Formula	Space group	Case	experimental value	Method	Remark	Result
rutile SnO2	P42/mnm	(001) surface, 6.5 Å film	SnO2 (P42/mnm): band gap = 3.6 eV (n-type)	revPBE+D3(BJ)	-	calculated energy gap 0.67 eV
InSbSe2Te	#8	-	-	PBE+D3(BJ)	doubtful	electronic density of states near the Fermi level (within about 0.4 eV) 0.224 states/eV per atom
AlCo	#12	(001)-oriented surface, 3.9 Å thin film	-	PET-OMat-S (machine-learned potential)	-	E_surf 1.88 J/m²
HfSi2Zr	#11	-	-	PET-OMAD-S (machine-learned potential)	-	heat of formation -0.96 eV per atom
LiNa3O2	#224	-	-	LDA	-	highest zone-center phonon frequency of the computed cell 422.6 cm⁻¹
MoPt2	-	film with its surfaces parallel to the (001) planes, ca. 12 Å thick, outermost platinum exchanged for silver	-	optB88-vdW	-	electronic density of states near the Fermi level (within about 0.2 eV) 0.761 states/eV per atom
epsilon-NTi2	-	(100)-oriented surface, 14.9 Å thin film	-	r2SCAN	-	calculated energy gap 0.00 eV
Sb2Se3	-	sheet	-	WC	-	ionization potential 5.21 eV
CuIn5Se8	#216	point defect Cu_Se× (next to 1 Cu and 3 In), 28-atom supercell	-	r2SCAN	-	electronic density of states near the Fermi level (within about 0.4 eV) 0.187 states/eV per atom
Al2IrPt	#123	(110)-oriented surface, 8.2 Å thin film	-	PBE	-	WF 5.00 eV
Sr2ZrSnO6	I4/m	Bi substituting for Sr, 1 in 6	-	PBEsol	-	substitution energy E_sub 5.97 eV
In	I4/mmm	-	-	PBE	-	electronic density of states near the Fermi level (within about 0.2 eV) 0.452 states/eV per atom; mean Fermi speed 14.60 10⁵ m/s
PbO	Pmn21	-	-	PBE+D3(BJ)	-	hole eff. mass (directional harmonic avg.) 3.256 m₀
AsBGaSb	#160	-	-	PBE+D3(BJ)	-	electron band mass 0.30 m₀
CoHf2Ni3Si4	#8	(010)-oriented surface, 5.6 Å thin film	-	PBEsol	doubtful: the cell's symmetry or starting geometry may have kept it from a lower structure	WF 4.66 eV
Na2S3Zn2	#14	(010)-oriented surface, 7.1 Å thin film	-	HSE06@PBE	-	ionization potential 5.63 eV
C2NbTa	#166	(10-10)-oriented surface, 5.5 Å thin film	-	PBE	-	E_surf 3.16 J/m²
AgCuLa2Si2	#187	(11-20)-oriented surface, 8.5 Å thin film	-	RPBE	-	electronic density of states near the Fermi level (within about 0.2 eV) 0.581 states/eV per atom
orthorhombic perovskite BaO3Pb	-	-	a = 6.02, b = 6.063, c = 8.501 Å (orthorhombic distorted perovskite, ceramic, 300 K, Ibmm setting, X-ray powder diffraction, on the paper's own axes); BaO3Pb (perovskite, Pm-3m): density = 8.3 g/cm³	r2SCAN	-	density 8.224 g cm⁻³; average nearest-neighbor distance 2.278 Å; a 6.053 Å; b lattice parameter 8.546 Å; c-axis length 6.128 Å; average distance from Pb to its 6 nearest neighbors 2.176 Å
HfN2Zr	#187	-	-	optB88-vdW	-	electronic density of states near the Fermi level (within about 0.4 eV) 0.265 states/eV per atom
tetragonal As2BaNi2	-	-	-	r2SCAN	-	electronic density of states near the Fermi level (within about 0.2 eV) 0.714 states/eV per atom
TiGaO3	R3c	-	-	revTPSS	-	electronic density of states near the Fermi level (within about 0.4 eV) 0.505 states/eV per atom; spin polarization near EF 95.86 %; largest on-site spin moment 0.852 μ_B
bcc W	-	-	volume = 15.85 Å³/atom (298 K, diffraction)	PBE	-	volume per atom 16.1 Å³ per atom
LuYO3	C2/m	-	-	r2SCAN	-	heat of formation -3.85 eV per atom
BiO8P2Sb	#6	-	-	HSE06	-	calculated energy gap 4.99 eV
C15b Laves phase Cu4MgSn	-	point defect V_Sn×, 24-atom supercell	-	revTPSS	-	electronic density of states near the Fermi level (within about 0.4 eV) 0.336 states/eV per atom
Ag11CuSn4	#42	point defect Ga_Sn (site 1 of 2), 1/8 substitution	-	PBE	-	a 9.597 Å; b lattice parameter 12.01 Å; c-axis length 10.46 Å; mean dopant-site bond length (CN = 12) 2.945 Å; atomic volume change ΔΩ/Ω0 -1.185 %
antifluorite Rb2Se	#225	-	volume = 42.97 Å³/atom (diffraction)	PBE	-	volume per atom 44.3 Å³ per atom
AsGa2P	#6	-	GaP0.5As0.5 (alloy, F-43m): band gap = 2.05 eV	PBEsol	-	calculated largest spacing between adjacent energy levels near the Fermi level 1.222 eV; calculated energy of the lowest unoccupied state relative to the highest occupied state 1.222 eV
C2Hf5N3	#166	-	-	PBE	-	electronic density of states near the Fermi level (within about 0.4 eV) 0.237 states/eV per atom
InAl2P3	Imm2	neutral P vacancy (next to 2 Al and 2 In), 30-atom cell, from the pure elements	-	MACE-MPA-0 (machine-learned potential)	-	E_f 2.40 eV
NiSi	Pmmn	Au substituting for Ni, 1 in 16	-	r2SCAN	-	a 3.161 Å; b lattice parameter 3.161 Å; c-axis length 4.681 Å; mean dopant-site bond length (CN = 10) 2.586 Å; atomic volume change ΔΩ/Ω0 3.383 %